cubic CaF₂, at 5 GPa by GLLB-SC → electron band mass 0.62 m_e
AlB2-type MgB₂ by DFT-PBEsol → stiffness matrix element C33 276.4 GPa, stiffness matrix element C44 76.24 GPa, ν_H 0.178, polycrystalline longitudinal sound velocity 10.88 km s⁻¹, transverse elastic wave velocity in the polycrystal 6.809 km s⁻¹, θ_D from the mean sound velocity 1055 K; vs expt.: Poisson's ratio = 0.183 (ceramic, resonant ultrasound spectroscopy), Debye temperature = 965 K (polycrystal, calorimetric)
antifluorite Li₂Te, at 1.5 GPa by r2SCAN+rVV10 → calculated minimum direct band gap 4.006 eV
tetragonal CaNi₂Ge₂ (I4/mmm) by PW91 (remark: doubtful: it includes the strain energy of another functional's geometry) → E_f -0.52 eV per atom
hexagonal NbSi₂ (P6₄22), at the lattice parameters of CrSi₂ by PW91 → DOS near E_F (about ±0.2 eV) 0.369 states/eV per atom
LaIr2 (Fd-3m) by DFT-PBEsol → electrical resistivity at 300 K 53.4 uOhm cm
α-Ti (P6₃/mmc) by AM05 → volume per atom 16.9 Å^3/atom; vs expt.: volume = 17.66 Å³/atom (diffraction)
tetragonal TiVC₂ (P-4m2) by PET-MAD-S 1.6 (machine-learned potential) → polycrystalline shear modulus in the Voigt-Reuss-Hill approximation 78.36 GPa, Hill-averaged Young's modulus 207.8 GPa, stiffness matrix element C11 306.6 GPa, stiffness matrix element C12 128.8 GPa, stiffness matrix element C13 157.6 GPa, stiffness matrix element C33 291.0 GPa
rhombohedral YSeF (R-3m) by DFT-r2SCAN → volume per atom 21.9 Å^3/atom; vs expt.: YSeF (Pnma): volume = 21.28 Å³/atom (diffraction)
B3 AlSb, at 4 GPa by PET-OMAD-S (machine-learned potential) → polycrystalline longitudinal sound velocity 4.768 km s⁻¹, transverse elastic wave velocity in the polycrystal 2.477 km s⁻¹, θ_D from the mean sound velocity 274.3 K; vs expt.: AlSb (F-43m) at ambient pressure: longitudinal speed of sound = 4.85 km/s (298 K), transverse speed of sound = 2.84 km/s; AlSb (zincblende, F-43m) at ambient pressure: Debye temperature = 295.4 K (from elastic constants, referred to 0 K)
hexagonal diamond Si, biaxial ε_∥ = +3%, (10-10) plane by DFT-PBE → volume per atom 21.5 Å^3/atom; vs expt.: unstrained Si (Fd-3m): volume = 20.02 Å³/atom (300 K, diffraction)
tetragonal ordered Mg₀.₅Cd₀.₅Ag (P4/mmm) by DFT-PBE → calculated band gap E_g 0.00 eV
trigonal GaBPSb (P3m1), ε_biax = +4.5% in the (0001) plane, all other strains zero by DFT-PBEsol → strain-induced change in total energy 49.41 meV per atom
tetragonal ordered Mg₀.₅Zn₀.₅S (P-4m2) by DFT-PBEsol → K_0 68 GPa
NiCuAl (P3m1) by DFT-PBEsol → θ_D from the mean sound velocity 427.3 K
cubic NbRu₂Ti (Fm-3m) by DFT-PBEsol (remark: without LO-TO splitting) → top zone-centre optical mode 218 1/cm